Computed values

Ca2TiCrO6 [P4/mmm]; DFT (PBEsol); volume: 10.9 Å³/atom
B1 P1 [Fmm2]; DFT-LDA; volume: 15.9 Å³/atom; vs experiment: B1 P1 (F-43m): volume = 11.68 Å³/atom (diffraction)
Nb1 O4 Ru1 [Cmmm]; DFT (PBEsol); volume: 11.1 Å³/atom
O1 Sn1 Yb3 [Pm-3m]; DFT (PBEsol); volume: 20.2 Å³/atom; vs experiment: volume = 22.63 Å³/atom (diffraction)
Ga1 N6 Sc4 Y1 [Cm]; DFT (PBEsol); volume: 11.5 Å³/atom
In2 O1 [Pn-3m]; DFT (PBEsol); volume: 21.0 Å³/atom
Hf1 Mo1 N2 [Pnnm], uniaxial [010] strain of -1%; PET-OMAD-S (machine-learned potential); volume: 10.7 Å³/atom
pilsenite (Bi4Te3); PET-OMat-S (machine-learned potential); volume: 35.7 Å³/atom; vs experiment: volume = 34.22 Å³/atom (diffraction)
Al7 Co2 Ni5 [P2/m], -1.2% equibiaxial strain in (010); MACE-MPA-0 (machine-learned potential); volume: 11.8 Å³/atom
Ag3 Sb1 [Pmmn]; DFT (PBEsol); volume: 18.6 Å³/atom; vs experiment: volume = 19.03 Å³/atom (diffraction)
Ga3AlPAs3 [Amm2]; GFN1-xTB (tight binding); volume: 23.0 Å³/atom
Ni6 Pd1 [Immm], +0.8% equibiaxial strain in (010); MEAM (force field); volume: 11.6 Å³/atom
K1 O6 Ru2 Sc1 [P4/mmm]; DFT (PBEsol); volume: 11.3 Å³/atom
O9 Pb3 Sn1 Ti2 [P4/mmm]; DFT (PBE); volume: 13.0 Å³/atom
NdCo2Si3 [I4/mmm]; DFT (PBE); volume: 15.8 Å³/atom
Al1 Ga1 N1 P1 [P3m1], uniaxial [0001] strain of +3%; DFT (PBE); volume: 16.0 Å³/atom
zinc-blende GaP [F-43m]; DFT (PBE); volume: 20.8 Å³/atom; vs experiment: volume = 20.24 Å³/atom (diffraction)
SnGeSi2O8 [P3]; DFT (PBEsol); volume: 18.1 Å³/atom
Co1 Pt1 Si2 [P21], +2.25% equibiaxial strain in (010); DFT (PBE); volume: 13.0 Å³/atom
NbReMo2Se8 [Imm2]; optB88-vdW; volume: 21.6 Å³/atom
Pd5Co3Ni2 [Cmmm]; EAM (force field); volume: 13.2 Å³/atom
C2 Si1 Sn1 [P-4m2], -1.5% equibiaxial strain in (110); MACE-MPA-0 (machine-learned potential); volume: 13.1 Å³/atom
BaSnN2C2S2Cl2 [Pm], -1.6% biaxial strain in the (001) plane; DFT (PBEsol); volume: 21.2 Å³/atom
Ge1 Hf1 Ni1 [F-43m]; DFT (PBE); volume: 16.9 Å³/atom
Cd1 Mg1 Te4 Zn2 [Cm], +1.5% equibiaxial strain in (001); DFT-LDA; volume: 30.6 Å³/atom
Al1 Zr1 [P4/mmm]; r2SCAN meta-GGA; volume: 19.2 Å³/atom
Ge3 Si1 [R3m]; r2SCAN meta-GGA; volume: 22.0 Å³/atom
BaTiO3 [Pm], +1% biaxial strain in the (001) plane; DFT (PBE); volume: 13.4 Å³/atom; vs experiment: unstrained BaTiO3 (R3m): volume = 12.84 Å³/atom (diffraction)
Y3Sc4N7 [Cm]; r2SCAN meta-GGA; volume: 12.9 Å³/atom
Al2 Cu1 In1 O4 [P-6m2]; PET-OMAD-S (machine-learned potential); volume: 10.9 Å³/atom
O8 P4 Zr7 [P-1], uniaxial [010] strain of +1%; DFT (PBEsol); volume: 15.8 Å³/atom
P2 Pd1 [C2/c]; DFT (PBEsol); volume: 16.4 Å³/atom